First-principles data

HSE06+D3 gives CO2 (Pbcn) (at 2 GPa) a V/N of 13.1 A^3/atom. As measured, CO2 (Pa-3) at ambient pressure has a volume of 14.82 Å³/atom (150 K, diffraction).